{"compound": "Zn6As2Se3", "space_group": "I-4m2", "method": "r2SCAN+rVV10", "atomic volume [A^3/atom]": 21.2}
{"compound": "Re2MoN2", "space_group": "R-3m", "method": "vdW-DF-cx", "atomic volume [A^3/atom]": 10.7}
{"compound": "NbTi4CN4", "space_group": "I4/mmm", "method": "r2SCAN", "atomic volume [A^3/atom]": 9.9}
{"compound": "Al2Si2O7", "space_group": "P21/c", "method": "r2SCAN", "atomic volume [A^3/atom]": 10.4}
{"compound": "Ca3GeSe4", "space_group": "R-3m", "method": "r2SCAN+rVV10", "atomic volume [A^3/atom]": 25.0}
{"compound": "SrV2O6 (strontium metavanadate)", "space_group": "Pnma", "method": "r2SCAN", "atomic volume [A^3/atom]": 12.5, "measured": "volume 12.49 Å³/atom (diffraction)"}
{"compound": "InGeSe3", "space_group": "R-3", "method": "r2SCAN+rVV10", "atomic volume [A^3/atom]": 25.5}
{"compound": "In3YNd2O9", "space_group": "P6_3cm", "method": "r2SCAN+rVV10", "atomic volume [A^3/atom]": 14.6}